First-principles data

- tetragonal BaTiO3 (P4mm), at 5 GPa: MS2 (remark: doubtful) hole conductivity effective mass (directional harmonic mean) 1.152 m_e
- ScAlN2 (Cm), -3% uniaxial strain along [001]: PET-OMat-S (machine-learned potential) energy relative to the unstrained structure 1.618 meV/atom, uniaxial stress (tension positive) -1.255 GPa
- Pd2GeIn (C222), at 10 GPa: SCAN DOS near E_F (about ±0.2 eV) 0.442 states/eV per atom, mean carrier speed at the Fermi energy 6.262 10⁵ m/s
- BN₂Na₃ (P2₁/c, monoclinic), under biaxial strain of -1.6% in the (100) plane: DFT (r2SCAN) unit-cell edge length a 5.713 Å, b lattice parameter 7.759 Å, c 7.687 Å, density ρ 2.248 g/cm3, mean nearest-neighbour distance 1.885 Å, smallest first-neighbour distance of nitrogen 1.345 Å [experiment: BN2Na3 (P21/c): a = 5.724, b = 7.944, c = 7.893 Å (X-ray powder diffraction, on the paper's own axes); unstrained BN2Na3 (monoclinic, P21/c): density 2.15 g/cm³ (X-ray density from lattice parameters)]
- Ta2O5 (Cmmm), +2% biaxial strain in the (100) plane, other dimensions held: GLLB-SC (remark: doubtful) m_e* 0.59 m_e
- CSi₃ (R3, rhombohedral): r2SCAN+rVV10 (remark: doubtful: it includes the strain energy of another functional's geometry) enthalpy of formation 0.2 eV/atom
- NaCuS (P4/nmm): WC computed energy band gap 0.3 eV
- La2PbHfO6 (R-3): revTPSS (remark: doubtful: it includes the strain energy of another functional's geometry) enthalpy of formation -2.9 eV/atom
- CoGePt₃Si₃ (Pm, monoclinic): PET-OMat-S (machine-learned potential) enthalpy of formation -0.6 eV/atom
- antiperovskite CMn₃Zn (Pm3̄m, cubic), ferromagnetic: DFT-PBE atomic volume 12 Å³ per atom
- Ruddlesden-Popper Fe₂O₆Sr₃ (I4/mmm, tetragonal): DFT-PBE maximum spin magnetic moment on a single atom 3.485 μB
- ordered PtGe₀.₂₅Si₀.₇₅ (Pm, monoclinic), -0.8% uniaxial deformation along [010]: DFT-PBE atomic volume 16 Å³ per atom
- ordered AlAs₀.₅P₀.₅ (R3m, rhombohedral), under biaxial strain of +1.5% in the (112̄0) plane: DFT-PBE energy relative to the unstrained structure 4.866 meV/atom, average in-plane normal stress (+ tensile, − compressive) 2.304 GPa
- ZnCdIn4Se8 (C2), +1% uniaxial strain along [001], other dimensions held: DFT-PBEsol computed energy band gap 0.9 eV
- PtSTe (Cm, monoclinic): PBE+D3(BJ) density ρ 9.242 g/cm3, mean nearest-neighbour distance 2.502 Å, unit-cell edge length a 10.16 Å, b lattice parameter 7.617 Å, c 8.289 Å, β (conventional cell) 127.3 deg
- Hf3ZrCo2 (Fd-3m): DFT-PBE enthalpy of formation -0.3 eV/atom
- Ga4AlAs5 (Imm2): DFT (r2SCAN) largest Al–ligand distance in the first coordination shell 2.456 Å
- B₈FeMn (P2/m, monoclinic), -3% uniaxial deformation along [001]: DFT-PBE atomic volume 7 Å³ per atom
- ordered Hf₀.₅Zr₀.₅Se₂ (Cmmm, orthorhombic): DFT-PBEsol atomic volume 26 Å³ per atom
- GeIn₂O₇Si (Cm, monoclinic), under biaxial strain of -2.4% in the (010) plane: DFT-PBE energy relative to the unstrained structure 8.274 meV/atom, average in-plane normal stress (+ tensile, − compressive) -3.949 GPa
- MoSeTe (P3m1, trigonal): DFT (LDA) (remark: doubtful: it includes the strain energy of another functional's geometry) energy relative to the P6̄m2 ordering with 0% unlike pairs -0.809 meV/atom
- B₇N₈Sb (Cm, monoclinic): PBE+D3(BJ) enthalpy of formation -0.9 eV/atom
- F₈Fe₂Li₄O (Cc, monoclinic): PBE+U atomic volume 10 Å³ per atom
- Bi₃SbSe₂Te₄, two-dimensional structure: PBE+rVV10L computed energy band gap 0.9 eV
- In2GaP3 (I-4m2), -3% biaxial strain in the (001) plane, other dimensions held: DFT-PBEsol (remark: without LO-TO splitting) ω_max(Γ) 369 1/cm
- ordered Ta₀.₅Nb₀.₅WO₄ (Cmm2, orthorhombic), under biaxial strain of +1% in the (010) plane: DFT (r2SCAN) (remark: doubtful: the cells may differ in a second way, such as a distortion that only some of them made, so their differences needn't come from the stated change) atomic volume 12 Å³ per atom
- AlRu₅Ta₂Ti₂ (Amm2, orthorhombic), +1% uniaxial deformation along [001]: DFT (r2SCAN) unit-cell edge length a 3.096 Å, b lattice parameter 4.354 Å, c 22.03 Å, density ρ 11.07 g/cm3, mean nearest-neighbour distance 2.647 Å, smallest first-neighbour distance of ruthenium 2.628 Å
- CaO₄Zn₃ (I4̄2m, tetragonal), +1% uniaxial deformation along [100]: GLLB-SC hole conductivity effective mass (directional harmonic mean) 1.385 m_e
- ordered Ta₀.₅Nb₀.₅O₂ (Cmmm, orthorhombic): DFT-PBEsol DOS near E_F (about ±0.2 eV) 0.481 states/eV per atom, G_Hill 102.1 GPa, E_Hill 270.9 GPa, Poisson's ratio from the Hill-averaged bulk and shear moduli 0.326, longitudinal wave velocity of the polycrystalline aggregate 7.032 km s⁻¹, shear sound speed (polycrystalline) 3.570 km s⁻¹
- BiInSeTe₂ (R3m, rhombohedral): DFT (LDA) atomic volume 29 Å³ per atom
- BaCoF₄ (Cmc2₁, orthorhombic): PBE+U enthalpy of formation -3.3 eV/atom
- MgZnCl4 (C2/m), -1.6% biaxial strain in the (100) plane: r2SCAN+D4 (remark: doubtful) hole conductivity effective mass (directional harmonic mean) 1.310 m_e